First-principles data

| Compound | Symmetry | Case | Functional | Remark | Atomic volume [Å3/atom] | experimental value |
|---|---|---|---|---|---|---|
| ordered In0.2Al0.8P0.6As0.4 | R3m, no. 160 | - | LDA | - | 21.9 | - |
| Ag6TeSe6 | R-3m, no. 166 | - | PBEsol | - | 23.4 | - |
| ordered GeSe0.75S0.25 | Pm, no. 6 | - | rVV10 | - | 24.3 | - |
| MgLuNO | Pmma, no. 51 | - | r²SCAN+D4 | - | 13.5 | - |
| BaPdTe | P-6m2, no. 187 | - | rev-vdW-DF2 | - | 30.0 | - |
| Mg3BN3 | P4/mmm, no. 123 | - | PET-MAD-S 1.6 (machine-learned potential) | - | 10.7 | Mg3BN3 (P63/mmc): volume = 12.46 Å³/atom (diffraction) |
| B7N4P3 | I-4m2, no. 119 | - | PBEsol | - | 8.1 | - |
| NaRhS2 | R-3m, no. 166 | - | HSE06 | - | 17.5 | - |
| Li2IrGa | F-43m | - | optB88-vdW | - | 13.5 | Li2IrGa (Fm-3m): volume = 13.77 Å³/atom (diffraction) |
| GeNb2SiSb2 | P-4m2 | - | HSE06 | - | 18.4 | - |
| Cu3Sc | I4/mmm, no. 139 | - | MACE-MPA-0 (machine-learned potential) | - | 14.3 | - |
| Na2Pd3O4 | Immm | -1% uniaxial strain along [001] | MACE-MPA-0 (machine-learned potential) | - | 12.5 | - |
| BaPb3S4 | Cmmm | -0.8% uniaxial strain along [010] | PET-MAD-S 1.6 (machine-learned potential) | - | 28.2 | - |
| NbW3 | P4/mmm, no. 123 | - | r2SCAN | - | 16.4 | - |
| Sn2GeSTe2 | Cm | - | r2SCAN | - | 28.9 | - |
| Zr4PdAg | I422, no. 97 | - | EAM (force field) | - | 21.3 | - |
| YNiAuZn | R3m | - | r²SCAN+SOC | - | 18.3 | - |
| NbWO4 | Pm, no. 6 | - | LDA | - | 11.4 | - |
| MgGa | Cmmm, no. 65 | - | PET-MAD-S 1.6 (machine-learned potential) | - | 18.7 | MgGa (I41/a): volume = 19.16 Å³/atom (diffraction) |
| AgBrCl | P21/m, no. 11 | - | GFN1-xTB (tight binding) | doubtful: it relaxed to a cell whose proportions differ from the given one's by over 8% | 25.6 | - |
| Na2HfO3 | C2/c, no. 15 | - | SevenNet-l3i5 (machine-learned potential) | - | 15.2 | - |
| SrCu | R-3m, no. 166 | -3% [0001] uniaxial strain | r²SCAN+SOC | - | 30.5 | - |
| Ru3NiSi2 | P-4m2, no. 115 | - | PBEsol | - | 13.9 | - |
| LaAu2Pb2 | I4/mmm | - | PBEsol | - | 26.1 | - |